First-principles data

formula & space group & case & functional & remark & result & experiment \\
\hline
Ni2CuSn & F-43m & - & r2SCAN meta-GGA & - & density of states within about 0.2 eV of the Fermi level 0.532 states/eV per atom; mean Fermi velocity 6.447 10⁵ m/s & - \\
Zn$_{4}$Sb$_{2}$S & P4/mmm, #123 & - & DFT (PBE) & doubtful & density of states within about 0.2 eV of the Fermi level 0.354 states/eV per atom & - \\
TaWMo & I4mm, #107 & - & SCAN & - & density of states within about 0.2 eV of the Fermi level 0.365 states/eV per atom; mean Fermi velocity 8.650 10⁵ m/s & - \\
Sc$_{3}$V$_{3}$Bi$_{2}$ & Amm2, #38 & at a pressure of 2 GPa & LAK & doubtful & density of states within about 0.2 eV of the Fermi level 1.017 states/eV per atom & - \\
CsCl-type AuLi & - & - & r2SCAN meta-GGA & - & density of states within about 0.2 eV of the Fermi level 0.222 states/eV per atom; elastic constant C11 59.97 GPa; elastic constant C12 60.83 GPa; elastic constant C44 41.82 GPa & - \\
TaSe$_{2}$ & - & free-standing 2D crystal, at the lattice parameters of MoSe$_{2}$ & DFT (PBEsol) & - & density of states within about 0.2 eV of the Fermi level 0.900 states/eV per atom & - \\
VRuSi & F$\bar{4}$3m, #216 & - & DFT (PBEsol) & - & density of states within about 0.2 eV of the Fermi level 1.484 states/eV per atom; mean Fermi velocity 2.314 10⁵ m/s; shear modulus (Hill average) 38.60 GPa; Young's modulus (Hill average) 108.8 GPa; elastic constant C11 237.7 GPa; elastic constant C12 179.8 GPa & - \\
ZrAl$_{2}$Sn & Pmm2, #25 & +1% axial strain in the [100] direction & WC & - & density of states within about 0.2 eV of the Fermi level 0.427 states/eV per atom & - \\
SbBN$_{2}$ & P$\bar{6}$m2, #187 & - & DFT (PBE) & - & density of states within about 0.2 eV of the Fermi level 0.469 states/eV per atom; mean Fermi velocity 4.562 10⁵ m/s & - \\
Pb$_{4}$C$_{3}$Ge & P$\bar{4}$m2, #115 & under biaxial strain of -2% in the (001) plane & DFT (PBEsol) & - & density of states within about 0.2 eV of the Fermi level 0.202 states/eV per atom; mean in-plane stress, positive in tension -1.742 GPa & - \\
TiMo6 & Fmmm & -2.4% biaxial strain in the (010) plane & DFT-LDA & - & density of states within about 0.2 eV of the Fermi level 0.677 states/eV per atom & - \\
W2GeSi3 & Cm & - & r2SCAN meta-GGA & - & density of states within about 0.2 eV of the Fermi level 0.082 states/eV per atom & - \\
InScBiI & P$\bar{6}$m2, #187 & - & vdW-DF-cx & - & density of states within about 0.2 eV of the Fermi level 0.615 states/eV per atom & - \\
MnS & Fm$\bar{3}$m, #225 & - & DFT (PBE) & - & density of states within about 0.2 eV of the Fermi level 0.531 states/eV per atom; mean Fermi velocity 5.424 10⁵ m/s; spin polarisation near the Fermi level -6.30 %; largest spin moment on one atom 4.062 μB & MnS (α, Fm-3m): ordered moment = 5 μB (for Mn, low temperature, neutron diffraction) \\
4H-Au & - & -1.5% axial strain in the [0001] direction & DFT (PBEsol) & doubtful: the k-mesh, or the interpolation on it, may be too coarse & density of states within about 0.2 eV of the Fermi level 0.295 states/eV per atom & - \\
W$_{4}$SiGe$_{5}$ & Imm2, #44 & - & DFT (PBE) & doubtful & density of states within about 0.2 eV of the Fermi level 0.680 states/eV per atom & - \\
RuNiAl2 & P4/mmm & - & DFT (PBEsol) & - & density of states within about 0.2 eV of the Fermi level 0.352 states/eV per atom; mean Fermi velocity 5.273 10⁵ m/s; shear modulus (Hill average) 110.4 GPa; Young's modulus (Hill average) 278.1 GPa; elastic constant C11 303.3 GPa; elastic constant C12 142.5 GPa & - \\
TiSnSe$_{4}$ & P2/m, #10 & at a pressure of 4 GPa & DFT (PBE) & - & density of states within about 0.2 eV of the Fermi level 0.277 states/eV per atom & - \\
Si$_{7}$C & P$\bar{4}$3m, #215 & - & DFT (PBE) & - & density of states within about 0.2 eV of the Fermi level 0.047 states/eV per atom & - \\
SbRuO3 & P4mm & - & rSCAN & - & density of states within about 0.2 eV of the Fermi level 0.408 states/eV per atom & - \\
Pt$_{2}$NiCu$_{3}$ & Cm, #8 & - & DFT (PBEsol) & doubtful: the average over energy may be far from the value at the Fermi level itself, and can even change the other way & density of states within about 0.2 eV of the Fermi level 0.776 states/eV per atom & - \\
CdAlS2F & P4/mmm & - & DFT (PBEsol) & - & density of states within about 0.2 eV of the Fermi level 0.172 states/eV per atom; shear modulus (Hill average) 45.32 GPa; Young's modulus (Hill average) 118.0 GPa; elastic constant C11 166.4 GPa; elastic constant C12 87.41 GPa; elastic constant C13 36.46 GPa & - \\
bcc Fe & Im$\bar{3}$m, #229 & +2.4% axial strain in the [001] direction & DFT (PBEsol) & - & density of states within about 0.2 eV of the Fermi level 0.958 states/eV per atom; mean Fermi velocity 4.099 10⁵ m/s; spin polarisation near the Fermi level 44.83 %; largest spin moment on one atom 2.096 μB; energy relative to the unstrained cell 4.132 meV/atom & unstrained Fe (Im-3m): ordered moment = 2.2 μB (for Fe, neutron scattering) \\
RuFe$_{4}$ & Fmmm, #69 & - & vdW-DF-cx & - & density of states within about 0.2 eV of the Fermi level 0.969 states/eV per atom; spin polarisation near the Fermi level 15.91 %; largest spin moment on one atom 2.391 μB & - \\